orthorhombic ThTeO4 (Pca21) by r²SCAN+D4 => volume 14.6 Å³ per atom
AgS2 (Pnnm), (101) surface by DFT (r2SCAN) => vacuum work function 5.28 eV
SrIr2Si2 (I4/mmm) by DFT (r2SCAN) => formation enthalpy -0.96 eV/atom
(001)-oriented monoclinic ScPS4 surface (C2/m) by r²SCAN+rVV10 => surface energy per unit area 0.12 J/m2
monoclinic Ag2Au3SeS4 (C2/m), neutral silver vacancy, silver chemical potential at its upper limit by DFT (r2SCAN) => E_f 1.29 eV
BAs containing 40% BP, grown at 900 °C at an anion share of 0.2 and doped with beryllium (10^19.7 cm⁻³) and sulfur (10^18.8 cm⁻³) by VASP (PBEsol) => log10 of the p-type carrier density in 1/cm³ 19.64, acceptor level E_A 0.0556 eV, log10 concentration at the solubility limit (at./cm³) 14.97, chemical-potential supersaturation 0.447 eV
tetragonal LiPbOBr (P4/nmm) by HSE06+D3 => magnetic moment 0.00 μB/atom
BaZnO2 (P3121) by DFT (r2SCAN) => donor level depth E_C − E_D (hydrogenic model) 40.84 meV, effective Bohr radius of a hydrogenic donor 12.9 Å, effective static dielectric constant seen by a point charge 13.6
tetragonal PaON (P4/nmm) by DFT (r2SCAN) => D_calc 11.02 g/cc, E_compound − E_competing phases 290 meV atom⁻¹, cohesive energy E_c 7.40 eV/atom
(100)-oriented monoclinic GaAlO3 surface, against: GaAs by band alignment (HSE06, as a correction to r²SCAN+rVV10) => E_CBM − E_CBM(GaAs) at the HSE06 level 1.17 eV, valence-band discontinuity ΔE_v seen by holes from GaAs (HSE06 hybrid functional) 2.58 eV, lower of the HSE06 electron and hole injection barriers from GaAs 1.17 eV
rhombohedral YSF (R-3m) by DFT (r2SCAN) => volume 19.5 Å³ per atom [expt.: YSF (P63/mmc): volume = 19.88 Å³/atom (diffraction)]
GaN: GaN with 2 Ga and 1 Mg added, in charge state +2, structure b66c9e by DFT (r2SCAN) => E_rel (start = 0) 1.06 eV
WSe2, doped with 10^20.54 cm⁻³ Ta, grown at 1100 °C with anion share 0.6 by VASP (PBEsol with hybrid band edges) => log10 of the p-type carrier density in 1/cm³ 20.54, acceptor level E_A 0.158 eV, log10 concentration at the solubility limit (at./cm³) 20.84, chemical-potential supersaturation -0.193 eV
trigonal NaAlTi2O6 (P-3) by DFT (r2SCAN) => D_calc 3.71 g/cc, cohesive energy E_c 6.18 eV/atom
hexagonal Th2Sn (P63/mmc) by DFT (PBE) => volume 30.1 Å³ per atom
trigonal CsHf2N3 (P-3m1) by r²SCAN+rVV10 => magnetic moment 0.00 μB/atom